* ordered AlP0.5Sb0.5 in R3m: MS-B86bl computed smallest direct gap 0.827 eV
* alpha-rhombohedral elemental boron: PET-OMAD-S (machine-learned potential) volume 7 Å³/atom; vs experiment: volume 7.32 Å³/atom (diffraction)
* YZrB4 in P6/mmm: DFT (PBEsol) bulk modulus 208 GPa
* MgCdZn4Se2Te4 in C222, shear strain of +1.2% between the [100] and [010] directions: DD-RSH-CAM computed band gap 2.4 eV
* Ba2SrInC in P4/mmm: MACE-MPA-0 (machine-learned potential) volume 35 Å³/atom
* CaRh3GaGe in P-6m2: r2SCAN meta-GGA density of states within about 0.4 eV of the Fermi level 0.437 states/eV per atom
* CoNiCuAl2 in P3m1, shear strain of +3% between the [0001] and [1-100] directions: DFT (PBEsol) lowest optical phonon at the zone centre (negative if imaginary) 138.3 cm⁻¹
* Ba4Pt in Pm-3m: DFT (PBEsol) lowest optical phonon at the zone centre (negative if imaginary) 42.24 cm⁻¹, electron-phonon coupling constant λ 0.199, electrons' mean free path at 300 K 9.918 nm
* MoV2S4Se2 in P-3m1: r²SCAN+rVV10 computed band gap 0.0 eV
* In6AlSb7 in I-4m2: DFT (PBEsol) shear modulus (Hill average) 21.59 GPa, Young's modulus (Hill average) 55.67 GPa, elastic constant C11 77.12 GPa, elastic constant C12 21.13 GPa, elastic constant C13 34.31 GPa, elastic constant C33 62.57 GPa
* In2AlPSb2 in Cm, at 2 GPa: PET-OMat-S (machine-learned potential) lowest optical phonon at the zone centre (negative if imaginary) 46.58 cm⁻¹
* BaSrF2Br2 in P4mm: r2SCAN meta-GGA formation energy -3.5 eV/atom
* CaNiSn3 in I4mm: r2SCAN meta-GGA density 6.367 g/cm³, mean distance to the nearest neighbour 2.670 Å, lattice constant a 4.678 Å, lattice constant c 10.84 Å, mean distance from the Ca site to its 17 nearest neighbours 3.577 Å
* AuGaSn in F-43m: HSE06 hybrid DFT (remark: doubtful: it includes the strain energy of another functional's geometry) formation energy -0.1 eV/atom
* CaSn2Te3 in P-3m1: DFT (PBEsol) formation energy -0.7 eV/atom
* BaSrPb2O6 in I-42m: SCAN (remark: doubtful: it includes the strain energy of another functional's geometry) energy of mixing from BaPbO3 and SrPbO3 in the I4/mcm structure 1.974 meV/atom
* CsK4CuO2Se in P4/mmm, +0.75% uniaxial strain parallel to [001]: mBEEF volume 30 Å³/atom
* lanthanum orthoarsenate in I41/a: TM volume 13 Å³/atom
* VRh in P4/mmm: WC computed band gap 0.0 eV
* YHf2B6 in P6/mmm: DFT (PBEsol) computed band gap 0.0 eV
* Ga7P3As3Sb in R3m: GFN1-xTB (tight binding) (remark: without LO-TO splitting) highest zone-center phonon frequency 339 cm-1
* CdZn5S4Se2 in P3m1: Stillinger-Weber (force field) elastic constant C44 30.85 GPa, Poisson's ratio (Hill average) 0.317, longitudinal speed of sound in a polycrystal 5.198 km/s, transverse speed of sound in a polycrystal 2.693 km/s, elastic Debye temperature 322.2 K
* scandium sesquiselenide in R-3m: optPBE-vdW elastic constant C13 10.34 GPa, elastic constant C33 36.36 GPa, elastic constant C44 8.14 GPa, Poisson's ratio (Hill average) 0.256
* BAl2P3 in Immm: PET-OMAD-S (machine-learned potential) (remark: without LO-TO splitting) highest zone-center phonon frequency 362 cm-1
* BaMg2SeS2 in Immm, +3% uniaxial strain parallel to [001]: optB88-vdW volume 25 Å³/atom
* Ir4Bi4TeSe3 in R3: DFT (PBEsol) (remark: without LO-TO splitting) highest zone-center phonon frequency 211 cm-1
* SrNiAgZn in R3m: MACE-MPA-0 (machine-learned potential) lowest optical phonon at the zone centre (negative if imaginary) 66.71 cm⁻¹
* LiHfIrGe in F-43m: HSE12 computed band gap 2.3 eV
* silicon(IV) iodide in I-42m: DFT-LDA volume 38 Å³/atom; vs experiment: SiI4 (Pa-3): volume 42.98 Å³/atom (diffraction)
* strontium hafnium oxide in R-3, constrained to the CaHfO3 lattice: HSE06 hybrid DFT computed smallest direct gap 6.526 eV; vs experiment: SrHfO3 (Pnma): band gap 6.1 eV (film, spectroscopic ellipsometry)
* PdRu7Si4 in I-42m: DFT (PBEsol) formation energy -0.2 eV/atom
* Ca2PtN2 in I4/mmm: r²SCAN-L volume 16 Å³/atom